DFT results

Sr2P2Se6 (P21/c); an estimate of Ce³⁺'s light (r²SCAN+U ΔSCF and a learned potential's force constants, scaled to measurement); estimated Ce³⁺ 5d→4f emission energy 2.63 eV